CeAuIn (P-62m): theory against experiment

Volume. In the lab it is 24.27 Å³/atom (diffraction). Calculations give 24.85 Å³/atom with DFT-PBE and 24.78 Å³/atom with DFT-r2SCAN.